Calculated properties

YGe3 (Cmcm) (at 4 gigapascals) was studied in r²SCAN+D3(BJ)-ATM, where its DOS near EF (about ±0.2 eV) equals 0.274 states/eV per atom. RbMnSe2 (C2/c) was studied in HSE06 hybrid DFT, where its highest spin moment of any atom equals 3.676 μB. Within MACE-MPA-0 (machine-learned potential), TiFeRhGe (F-43m) (on the lattice of MnFeRhGe) is found to have a longitudinal wave speed cL in a polycrystal of 6.255 km s⁻¹, a polycrystalline transverse sound velocity of 2.795 km s⁻¹ and a Debye temperature derived from elastic moduli of 398.7 K. Within HSE06+D3, AlIn2TeSe2 (Cm) (-3% (001) biaxial strain) is found to have a computed VBM–CBM gap of 2.08 eV. CuGd2O4 (I4/mmm) (at 4 gigapascals) was studied in HSE06 hybrid DFT (remark: doubtful: a missing or small moment may come from starting with too little spin, or none), where its computed VBM–CBM gap equals 0.00 eV. Experimentally, CuGd2O4 (I4/mmm) at ambient pressure has an optical gap of 1.36 eV. Ni4Ti2ZrHfSi4 (Cm) (under uniaxial strain of +2.4% in the [100] direction) was studied in r2SCAN meta-GGA, where its maximum first-shell Zr–neighbour separation r_max equals 3.171 angstrom. Within rVV10, MnCdSi (P4/nmm) (remark: not the ground state) is found to have a cell volume per atom of 16.2 Å³ per atom. C10H4Cl2N2S (P-1) (at 6 gigapascals) was studied in HSE06+D3, where its cell volume per atom equals 10.2 Å³ per atom. When C10H4Cl2N2S (P-1) at ambient pressure is measured, the volume is 13.25 Å³/atom (299 K, diffraction).